With optB86b-vdW, we obtain for rock-salt ZrN (Fm-3m) (remark: without LO-TO splitting) a highest zone-center phonon frequency of 495 cm⁻¹.

When BaZrO3 (cubic perovskite, Pm-3m) at ambient pressure is measured, the highest zone-centre phonon is 516 cm⁻¹ (single crystal, infrared reflectivity with Kramers-Kronig analysis). With rigid-ion Morse (force field), we obtain for cubic BaZrO3 (Pm-3m) (at 6 GPa) (remark: without LO-TO splitting) a highest zone-center phonon frequency of 877 cm⁻¹.

Experiment gives unstrained SnO2 (rutile, P42/mnm) a highest zone-centre phonon of 782 cm⁻¹ (single crystal, B2g, Raman active). Calculations on rutile SnO2 (P42/mnm) (+1.2% shear strain between [100] and [001]) with PET-MAD-S 1.6 (machine-learned potential) (remark: without LO-TO splitting) yield a highest zone-center phonon frequency of 760 cm⁻¹.

With rev-vdW-DF2, we obtain for CsCl-type OsHf (biaxially strained by +2% in the (111) plane) (remark: without LO-TO splitting) a highest zone-center phonon frequency of 160 cm⁻¹.

With PBE, we obtain for LiCNi<sub>3</sub> (Pm-3m) (remark: without LO-TO splitting) a highest zone-center phonon frequency of 611 cm⁻¹.

With r2SCAN+D3(BJ), we obtain for WSeTe (P-3m1) (remark: without LO-TO splitting) a highest zone-center phonon frequency of 285 cm⁻¹.

With GFN1-xTB (tight binding), we obtain for In<sub>4</sub>P<sub>2</sub>AsSb (Pmm2) (remark: without LO-TO splitting) a highest zone-center phonon frequency of 325 cm⁻¹.

Calculations on Al<sub>2</sub>GaP<sub>2</sub>Sb (P3m1) with LDA (remark: without LO-TO splitting) yield a highest zone-center phonon frequency of 439 cm⁻¹.

Calculations on B2 ZnAu (Pm-3m) (biaxially strained by -3.6% in the (001) plane) with PBEsol (remark: without LO-TO splitting) yield a highest zone-center phonon frequency of 159 cm⁻¹.

Experiment gives unstrained In0.4Ga0.6As (alloy, F-43m) a highest zone-centre phonon of 260 cm⁻¹ (far-infrared reflectivity). With MACE-MPA-0 (machine-learned potential), we obtain for Ga<sub>3</sub>In<sub>2</sub>As<sub>5</sub> (I-4m2) (+1.5% uniaxial strain parallel to [110]) (remark: without LO-TO splitting) a highest zone-center phonon frequency of 242 cm⁻¹.

In experiments on MgGeO3 (R-3) at ambient pressure, the highest zone-centre phonon is 722 cm⁻¹ (powder, Raman and infrared spectroscopy). Calculations on MgGeO3 (R32) (at 8 GPa) with PBE (remark: without LO-TO splitting) yield a highest zone-center phonon frequency of 713 cm⁻¹.

With r2SCAN, we obtain for a sheet of WSSe (biaxial strain ε<sub>∥</sub> = +2%) (remark: without LO-TO splitting) a highest zone-center phonon frequency of 410 cm⁻¹.

With Stillinger-Weber (force field), we obtain for Zn<sub>2</sub>HgSeTe<sub>2</sub> (I-4m2) (remark: without LO-TO splitting) a highest zone-center phonon frequency of 304 cm⁻¹.

With PBEsol, we obtain for NbMo (Cmmm) (-1.5% biaxial strain in the (100) plane) (remark: without LO-TO splitting) a highest zone-center phonon frequency of 267 cm⁻¹.

With GFN1-xTB (tight binding), we obtain for a sheet of MoSe<sub>2</sub> (uniaxial ΔL/L<sub>0</sub> = +0.5% along the in-plane direction orthogonal to a shortest lattice vector) (remark: without LO-TO splitting) a highest zone-center phonon frequency of 302 cm⁻¹.

Calculations on CdMgTe<sub>2</sub> (I-42d) with PBEsol (remark: without LO-TO splitting) yield a highest zone-center phonon frequency of 256 cm⁻¹.

Calculations on Sc<sub>2</sub>Ca<sub>2</sub>CAs<sub>2</sub> (P-6m2) (+3.6% uniaxial strain parallel to [0001]) with PBE (remark: without LO-TO splitting) yield a highest zone-center phonon frequency of 378 cm⁻¹.

Calculations on PtRh (R-3m) with PET-OMAD-S (machine-learned potential) (remark: without LO-TO splitting) yield a highest zone-center phonon frequency of 225 cm⁻¹.

Calculations on Zn<sub>3</sub>AuCo (P3m1) with MACE-MPA-0 (machine-learned potential) (remark: without LO-TO splitting) yield a highest zone-center phonon frequency of 220 cm⁻¹.

With vdW-DF2, we obtain for 1T-HfSe<sub>2</sub> (biaxially strained by +0.5% in the (0001) plane) (remark: without LO-TO splitting) a highest zone-center phonon frequency of 194 cm⁻¹.

Calculations on Co<sub>2</sub>MnWP<sub>2</sub> (Pmn2<sub>1</sub>) with MACE-MPA-0 (machine-learned potential) (remark: without LO-TO splitting) yield a highest zone-center phonon frequency of 412 cm⁻¹.

With PBEsol, we obtain for Ga<sub>2</sub>AsSb (P3m1) (remark: without LO-TO splitting) a highest zone-center phonon frequency of 249 cm⁻¹.

With PET-OMat-S (machine-learned potential), we obtain for CuAl2 (I4/mmm) (on the lattice of RuAl2) (remark: without LO-TO splitting) a highest zone-center phonon frequency of 374 cm⁻¹.

With LDA, we obtain for Sn<sub>3</sub>Si<sub>7</sub> (R3m) (remark: without LO-TO splitting) a highest zone-center phonon frequency of 488 cm⁻¹.